Calculated properties

ZnCdGe2O6 (space group R-3, #148) was studied in r2SCAN, where its shear modulus equals 55 GPa and its Young's modulus equals 149 GPa.
Within r2SCAN, Bi2Te3O12 (space group C2/c, #15) is found to have a net magnetic moment of 0.00 μB per atom.
Sn4Pt3Co (space group Cmce, #64) was studied in r2SCAN, where its largest atomic moment equals 0.85 μB, its magnetisation equals 0.00 T, its size of the spin polarisation at Fermi level equals 0.00 % and its lead of parallel spins over the best other order equals -8 meV per magnetic atom.
A (011)-oriented surface of Be4Ni5Si2 (space group Immm, #71) (spin polarisation off) was studied in r2SCAN, where its work function equals 4.60 eV.
ZnK2O2 (space group Ibam, #72) was studied in HSE06, where its calculated band gap equals 3.71 eV.
Within r2SCAN+rVV10, La4Si2PO8Cl (space group Pnma, #62) is found to have a density of 5.22 g/cm³, an energy above competing phases of 36 meV/atom and a cohesive energy of 6.69 eV/atom.
Zr6In4C3H2 (space group P-3m1, #164) was studied in r2SCAN, where its bulk modulus equals 116 GPa.
Zr20Y17N40 (space group R-3m, #166) was studied in r2SCAN, where its density equals 6.14 g/cm³, its energy above competing phases equals 53 meV/atom, its cohesive energy equals 6.77 eV/atom and its states at Fermi level equals 0.15 per eV per atom.
AlZn2CuZr2 (space group C2/m, #12) was studied in PBEsol, where its mean energy of a set of vacancies equals 1.88 eV.
Interstitial B in Pt5Cd3 (space group I4/mmm) was studied in r2SCAN, where its binding energy of one added B atom equals 1.00 eV, its volume that one added B atom takes up equals 10.5 Å³ and its change of the cell's net moment with one B atom added equals 0.00 μB.
Within r2SCAN, a (10-10)-oriented surface of AlNi6Nb (space group P6_3/mmc, #194) (spin polarisation off) is found to have a surface energy of 2.51 J/m².
Cd6HfO8 (space group Fm-3m) was studied in r2SCAN, where its formation energy equals -1.70 eV per atom.
Within r2SCAN, a (011)-oriented surface of Sr3ONF (space group Imm2, #44) (remark: may be polar) is found to have a surface energy of 0.78 J/m².
CdV2O6H2 (space group Pnma, #62) (ion: Cu, by: interstitial, directions: 1) was studied in a learned potential (on structures that it relaxed and DFT didn't), where its migration barrier for interstitial Cu along the easiest path, by a learned potential equals 0.85 eV.
Within r2SCAN, Hf3Sc6C6Sb2 (space group P-31m, #162) is found to have a bulk modulus of 120 GPa.
Within HSE06, ReBi3BaNa2O13 (space group P-3, #147) is found to have a calculated band gap of 2.66 eV.
Within r2SCAN, the (110) surface of Ho2Pt (space group I4/mcm) is found to have a work function of 3.06 eV.
Mo7Li5Si4N18 (space group P3m1, #156) was studied in r2SCAN (remark: the magnetic order is undecided), where its net magnetic moment equals 0.03 μB per atom.
BaCs2SiO4 (space group P2_1/c, #14) was studied in r2SCAN, where its bulk modulus equals 41 GPa.
Within r2SCAN, Ru3V (space group P6_3/mmc, #194) is found to have a largest atomic moment of 0.52 μB, a magnetisation of 0.07 T, a size of the spin polarisation at Fermi level of 12 % and a lead of parallel spins over the best other order of 8 meV per magnetic atom.
Within r2SCAN, Zr3MgN4 (space group P6_3/mmc, #194) is found to have a net magnetic moment of 0.00 μB per atom.
A (001)-oriented surface of Ga2O3 (space group C2/m, #12) was studied in band alignment in G0W0 (on r2SCAN's bands) (remark: the crystal distorts in a learned potential), where its ionisation energy by G0W0 equals 9.88 eV and its electron affinity by G0W0 at the most stable face equals 6.44 eV. Experimentally, Ga2O3 (β) has an electron affinity of 4 eV (bulk).
Within r2SCAN, CsZr14Ga4Si8Sb2 (space group Immm) is found to have a bulk modulus of 100 GPa.
Within HSE06, alpha-GaAgO2 (space group R-3m, #166) is found to have a calculated least direct gap of 3.42 eV and a calculated band gap with spin-orbit coupling of 2.01 eV. Experimentally, it has a band gap of 2.5 eV (3-layer polytype, powder, diffuse reflectance). Experimentally, GaAgO2 (Pna21) has a band gap of 2.19 eV (powder).